BiSc2Sb (P4/mmm) | r²SCAN | bulk modulus: 67 GPa
tetrataenite (NiFe) | r²SCAN | bulk modulus: 196 GPa
ScBO3 (scandium orthoborate) (C2/c) | r²SCAN | bulk modulus: 197 GPa [measured: ScBO3 (R-3c): bulk modulus = 166 GPa (synchrotron powder XRD in a diamond anvil cell at room temperature)]
InAs3O9 (Cc) | r²SCAN | bulk modulus: 42 GPa
W3Te2Se4 (Cm) | r²SCAN | bulk modulus: 30 GPa
Sc5CoS4 (I4/m) | r²SCAN | bulk modulus: 87 GPa
Cs4NiAs2 (R-3m) | r²SCAN | bulk modulus: 14 GPa
Ir4Cu4BiBa7O24 (Pc) | r²SCAN+U | bulk modulus: 117 GPa
Nb7S2 (I4/mmm) | r²SCAN+D4 | bulk modulus: 109 GPa
GaCo5Mn6 (Cmmm) | r²SCAN | bulk modulus: 152 GPa
Co3SeS (R3) | r²SCAN | bulk modulus: 72 GPa
KLaCu2Sb2S6 (Pmn21) | r²SCAN+rVV10 | bulk modulus: 44 GPa